First-principles data

Sc₂SnTe₄, freestanding sheet by DFT (PBE) → average in-plane Young's modulus of the sheet 72.65 N/m
orthorhombic AlIn₅P₆ (Immm) by DFT (PBE) → average volume per atom 21.0 A^3/atom
hexagonal AlGa₂N₃ (P6₃mc) by GW (G0W0@PBEsol) → calculated electronic band gap 3.88 eV [lab value: AlGa2N3 (alloy, P63mc): band gap 4.09 eV (film, photoluminescence peak)]
monoclinic Co₅Pd₂Pt₃ (P2/m), ferromagnetic order by DFT (PBE) → DOS within ~0.4 eV of EF 1.171 states/eV per atom, spin polarisation in the vicinity of the Fermi level -62.76 %, largest local spin magnetic moment μ_spin 1.866 μB
monoclinic ordered W₀.₂₅Mo₀.₇₅SSe (Pm), +2% isotropic strain within the (001) plane by rev-vdW-DF2 → calculated electronic band gap 0.44 eV
tetragonal tungsten silicide (I4/mmm) by DFT (r2SCAN) → ΔEf -0.30 eV/atom [lab value: formation enthalpy -0.32043 eV/atom (298 K)]
tetragonal Al₅CuNbTi (P4/mmm), -1% isotropic strain within the (001) plane by DFT (PBEsol) → DOS within ~0.2 eV of EF 0.690 states/eV per atom, elastic strain energy 2.828 meV/atom, average in-plane normal stress (+ tensile, − compressive) -2.931 GPa
α-quartz silicon(IV) oxide (P3₂21), +0.5% isotropic strain within the (0001) plane by DFT (PBE) (remark: doubtful) → hole effective mass mh* harmonically averaged over directions 3.342 m_0
hexagonal CoCu₅Ni₄ (P-6m2), -1.5% isotropic strain within the (0001) plane by DFT (PBEsol) (remark: doubtful) → DOS within ~0.2 eV of EF 1.101 states/eV per atom, elastic strain energy 8.092 meV/atom, average in-plane normal stress (+ tensile, − compressive) -7.292 GPa
orthorhombic AlIn₂P₂Sb (Imm2), +2% [001] uniaxial strain by DFT (PBEsol) (remark: doubtful: the gap is so narrow that the bands may be inverted) → hole effective mass mh* harmonically averaged over directions 0.075 m_0
chalcopyrite zinc silicon diphosphide by RPBE → calculated electronic band gap 1.39 eV [lab value: band gap 2.17 eV (chalcopyrite)]
tetragonal ordered ZnS₀.₅Te₀.₅ (P-4m2) by Stillinger-Weber (force field) → average volume per atom 24.2 A^3/atom
tetragonal P₂SZn₄ (P4/mmm) by MACE-MPA-0 (machine-learned potential) → lowest optical phonon frequency at Γ (imaginary shown as negative) 20.50 cm^-1
trigonal CdSiAs₂ (cadmium silicon diarsenide) (P3m1) by PET-MAD-S 1.6 (machine-learned potential) → ΔEf -0.02 eV/atom [lab value: CdSiAs2 (I-42d): formation enthalpy -74.5 kJ/mol]
orthorhombic MoS₉W₂ (Cmmm), at a pressure of 1 GPa by DFT (PBEsol) → DOS within ~0.4 eV of EF 0.593 states/eV per atom
tetragonal ordered Sc₀.₆In₀.₄N (I4/mmm), +3% biaxial strain in (001), no Poisson relaxation by DFT (PBEsol) → calculated electronic band gap 0.49 eV
monoclinic ordered Hf₀.₅Ti₀.₅O₂ (Cm), +2% [010] uniaxial strain by DFT (r2SCAN) (remark: doubtful) → hole effective mass mh* harmonically averaged over directions 8.201 m_0
orthorhombic CrMoO₄ (Cmmm) by SCAN → total magnetic moment per atom 0.00 μB per atom
In4PAs3 (Pmm2), +3.6% biaxial strain in the (001) plane by DFT-LDA (remark: without LO-TO splitting) → ω_max(Γ) 301 cm^-1
rhombohedral NaBiO₃ (sodium metabismuthate) (R3c), initial structure: R3c by WC (remark: doubtful: it includes the strain energy of another functional's geometry) → structural energy difference relative to the R-3c form -6.43 meV/atom
monoclinic B₂InN₄Y (P2/m) by WC → average electron effective mass 0.42 m_0
rhombohedral SbScSeTe₂ (R3m) by PBE+D3(BJ) (remark: doubtful) → DOS within ~0.2 eV of EF 0.021 states/eV per atom
orthorhombic MoNbSi₄Ti₂ (Pmm2) by DFT (PBEsol) → ΔEf -0.47 eV/atom
tetragonal Be₁₂Hf (I4/mmm) by PW91 → DOS within ~0.4 eV of EF 0.193 states/eV per atom
monoclinic Fe3Se4 (C2/m), spins ferromagnetic by DFT (PBEsol) → DOS within ~0.4 eV of EF 0.928 states/eV per atom, spin polarisation in the vicinity of the Fermi level -37.89 %, largest local spin magnetic moment μ_spin 1.809 μB [lab value: Fe3Se4 (monoclinic, pseudo NiAs type, C2/m): ordered moment 2.27 μB (powder, for Fe, 4.2 K, Fe(2) site, 4(i), neutron diffraction)]
hexagonal AgCaIn₁₀ (P6/mmm) by DFT (PBE) → DOS within ~0.4 eV of EF 0.478 states/eV per atom
orthorhombic ordered Al₂Ge₀.₅Si₀.₅S₅ (Pmn2₁), +1.6% isotropic strain within the (001) plane by HSE06@PBE → calculated electronic band gap 2.85 eV
monoclinic Ag₂O₂Zn (P2₁/c) by MACE-MPA-0 (machine-learned potential) → ΔEf -0.63 eV/atom
manganese metatitanate-II by mBJ → largest local spin magnetic moment μ_spin 4.441 μB [lab value: ordered moment 3.9 μB (for Mn, at 2 K, by neutron diffraction)]
LuTlSeTe (R3m) by MACE-MPA-0 (machine-learned potential) → ΔEf -1.20 eV/atom
MnRuO3 (R3c), -2% biaxial strain in the (0001) plane by CHGNet 0.3.0 (machine-learned potential) → average volume per atom 10.9 A^3/atom
rhombohedral ordered GaTe₀.₅Se₀.₅ (R3m) by HSE06@PBE → calculated smallest valence-to-conduction band gap at the same k-point 0.743 eV [lab value: GaTe0.5Se0.5 (alloy, monoclinic, C2/m): band gap 1.8 eV (nanostructure, photoluminescence)]